Computed values

Ge2 Mg1 O8 Rh2 in Imm2, orthorhombic by r2SCAN+U -> G-modulus 75 GPa, Young modulus 194 GPa
Hf3As2 in Pnma, (100) surface by r²SCAN -> work function Φ 4.02 eV
titanium tantalum boride (Ti$_{2}$Ta$_{3}$B$_{6}$) in Cmmm, orthorhombic by r²SCAN -> degree of current spin polarization (negative when minority-spin dominated) 0.00 %, min. plasma freq. over all directions 3.12 eV, highest Drude plasma frequency along any direction 4.56 eV, resistivity–mean free path product 20.4 10⁻¹⁶ Ω m², resistivity times electron mean free path along the axis where the product is smallest 14.3 10⁻¹⁶ Ω m², worst-axis ρλ product 29.0 10⁻¹⁶ Ω m²
cubic GdNiSb by r²SCAN -> ρ$_{calc}$ 8.66 g/cc, signed distance to the hull of all other phases (positive above) -41 meV atom⁻¹, atomization energy per atom 4.67 eV atom⁻¹
GeSi7 in P-43m, temperature: 300, mass of: Ge, mass: 28.1 by Boltzmann equation in r2SCAN, with Ge's mass set to 28.1 -> orientation-averaged phonon thermal conductivity at room temperature from the Boltzmann transport equation using r²SCAN and a modified mass for one element 141.34 W/m-K, maximum directional κ$_{L}$ at room temperature from the r2SCAN phonon Boltzmann transport equation with one element's mass modified 141.34 W/m-K, smallest principal component of the lattice thermal conductivity tensor at room temperature from the Boltzmann transport equation with r²SCAN and a modified mass for one element 141.34 W/m-K, ratio of maximum to minimum directional lattice thermal conductivity at room temperature from the Boltzmann transport equation with r2SCAN and an altered atomic mass for one element 1.00, direction-averaged κ$_{L}$ at room temperature without isotope scattering (r2SCAN phonon BTE, modified atomic mass for one element) 151.04 W/m-K, mean phonon Γ/ω at room temperature (r2SCAN BTE, atomic mass of one species altered) 0.29 %
Pd3Pb2P in Cmc21 by r²SCAN -> ΔH$_{f}$ -0.38 eV atom⁻¹
Ga4 Ge1 Sb2 Te1 in I-42m, tetragonal by Boltzmann equation in the hybrid HSE06 -> κ$_{C}$/(κ$_{P}$ + κ$_{C}$) at room temperature (phonon BTE, HSE06) 0.70 %, anisotropy factor κ$_{lat}$(max)/κ$_{lat}$(min) at room temperature from the BTE with the HSE06 hybrid functional 1.12, min. principal κ$_{L}$ (300 K, BTE, HSE06) 12.02 W/m-K, mean relative phonon linewidth at room temperature (BTE, HSE06) 0.74 %, orientationally averaged κ$_{ph}$ at room temperature from the BTE with HSE06 force constants 12.99 W/m-K, average lattice thermal conductivity at room temperature for a grain size of 20 nm (HSE06) 2.73 W/m-K
Zr3In in Pm-3m by linear response in PBEsol -> EPC constant λ 0.38
spinel disodium tungstate by r2SCAN+U -> volume 13.4 Å3/atom; vs measured: volume 13.59 Å³/atom (298 K, diffraction)
Ca4Nb6O19 in I23 by r2SCAN+rVV10 -> ρ$_{calc}$ 4.35 g/cc, signed distance to the hull of all other phases (positive above) 135 meV atom⁻¹, atomization energy per atom 6.62 eV atom⁻¹
potassium sodium tin selenide (K$_{3}$NaSn$_{3}$Se$_{8}$) in P4/nbm, tetragonal by r2SCAN+rVV10 -> ¹¹⁹Sn quadrupole splitting 1.16 mm/s
Hf15 O32 Si1 in P1, triclinic by r²SCAN -> ε(0) 17.5
lanthanum rhodium palladium germanide (LaRhPdGe$_{2}$) in P4/nmm, tetragonal by isotropic Eliashberg theory in r2SCAN -> superconducting T$_{c}$ within the isotropic approximation to Eliashberg theory 0.3 K
Hf2 Sb3 Te1 in Cm, monoclinic by r2SCAN+rVV10 -> mean imaginary relative permittivity ε″ due to interband transitions in the 800–2500 nm range 18.7, volume-normalized absorption cross-section of a small spherical particle in water, averaged over λ = 700–1350 nm 5.01 μm² per μm³, volume-normalized absorption cross-section of a small spherical particle in water, averaged over λ = 400–700 nm 9.7 μm² per μm³
Cu2 Ge1 Mg1 Te4 in I-42m, tetragonal, temperature: 900, bands: hse06, carriers: holes, doping: 19 by AMSET without the carriers' screening of phonons (r2SCAN's bands fitted to HSE06's, with spin-orbit coupling) -> μ$_{h}$ (AMSET, 900 K) 84 cm2/V·s, hole drift mobility along the second-best axis at T = 900 K from AMSET 81 cm2/V·s, relative contribution of polar optical phonons to hole scattering in the pure crystal at 900 K 82 %, Fröhlich scattering rate for holes in the pristine material at 900 K 33.7 per ps, AMSET carrier mobility at a p-type doping level of 10¹⁹ cm⁻³ and T = 900 K 64 cm2/V·s, AMSET-predicted p-type electrical conductivity at a carrier density of 10¹⁹ cm⁻³ and T = 900 K 104 S/cm
Zr2AlN in P63/mmc by r2SCAN, with independent particles -> thin-film extinction coefficient (k) at λ = 248 nm 1.68, n (film, λ = 248 nm) 2.16
intermetallic NpNiRu in Imma, orthorhombic by r²SCAN -> energy gain of the most stable spin configuration, collinear or otherwise, over ferromagnetic alignment 1 meV per magnetic atom
rubidium manganese chloride (Rb$_{3}$Mn$_{2}$Cl$_{7}$) in I4/mmm, tetragonal by r2SCAN+U+rVV10 -> ΔH$_{f}$ -1.99 eV atom⁻¹
cryolite-type sodium hexafluorochromate(III) by r2SCAN+U (remark: the magnetic order is undecided) -> maximum atomic magnetic moment μ$_{max}$ 2.41 μB, μ_0M_s 0.29 T, energetic preference for ferromagnetism over the lowest-lying alternative ordering 0.0 meV per magnetic atom
intermetallic FeIr$_{3}$ in Pm-3m, cubic by r²SCAN -> ΔH$_{f}$ -0.08 eV atom⁻¹
dolomite-type barium titanium borate in R-3, rhombohedral by r²SCAN -> highest directional κ$_{L}$ at room temperature (r2SCAN) 3.31 W/m-K
Ge1 Te4 Zr1 in Cmc2$_{1}$, orthorhombic by HSE06 -> calculated band-gap energy 0.65 eV; vs measured: optical gap 0.5 eV (roughly, an indirect gap, at room temperature, from a Tauc plot, on bulk flakes)
Ge2 Sb2 Zr5 in Cmcm, orthorhombic by r2SCAN+rVV10 -> ρ$_{calc}$ 7.68 g/cc, signed distance to the hull of all other phases (positive above) 1 meV atom⁻¹, atomization energy per atom 5.78 eV atom⁻¹, density of states at the Fermi energy 0.37 per eV per atom
magnesium cadmium selenide (Mg$_{2}$CdSe$_{3}$) in Cc, monoclinic by TASK -> calculated E$_{g}$,dir^TASK − E$_{g}$,fund^TASK 0.00 eV
intermetallic HfMoTc$_{2}$ in Fm-3m, cubic by r²SCAN -> principal plasma energy ratio ħω_p,mid/ħω_p,max 1, planar-surface α$_{s}$ 36 %, light transmittance τ$_{v}$ of a layer of thickness 200 nm under daylight illumination 0.00 %, localized surface plasmon resonance quality factor −ε$_{1}$/ε$_{2}$ at 555 nm 0.05, reflectance at 555 nm 67 %, variation of reflectance R with polarisation at 555 nm 0 points
strontium lead oxide (SrPbO$_{2}$) in C2/c, monoclinic by r2SCAN+rVV10 -> net magnetic moment μ 0.00 Bohr magnetons per atom
Rb4V2O7 in C2/m, gap: own, wavelength: 589, thickness: 300 by r2SCAN+U with independent particles and r2SCAN+U's gap, where absorption reaches 1 per μm (remark: by direct transitions alone, 0.04 eV above the indirect gap) -> E(α = 1 μm⁻¹) 3.98 eV
lanthanum zirconium antimonide (La$_{3}$ZrSb$_{5}$) in P6$_{3}$/mcm, hexagonal by r2SCAN+rVV10 -> ρ$_{calc}$ 7.24 g/cc, signed distance to the hull of all other phases (positive above) -16 meV atom⁻¹, atomization energy per atom 4.88 eV atom⁻¹, density of states at the Fermi energy 0.35 per eV per atom
intermetallic Sr$_{2}$PtZn$_{3}$ in Cm, monoclinic by r²SCAN -> volume 23.6 Å3/atom
ordered Mg$_{0.2}$Zn$_{0.8}$Te in P3m1, trigonal by r²SCAN -> ρ$_{calc}$ 5.18 g/cc, signed distance to the hull of all other phases (positive above) 16 meV atom⁻¹, atomization energy per atom 2.54 eV atom⁻¹
AgHg2GaSe2S2 in Cm by Boltzmann equation in r2SCAN+rVV10 -> average relative linewidth ⟨Γ/ω⟩ at room temperature from the r2SCAN phonon Boltzmann equation 9.43 %
intermetallic SrPd$_{2}$Ag$_{3}$ in P6/mmm, hexagonal by r²SCAN -> G-modulus 37 GPa, Young modulus 98 GPa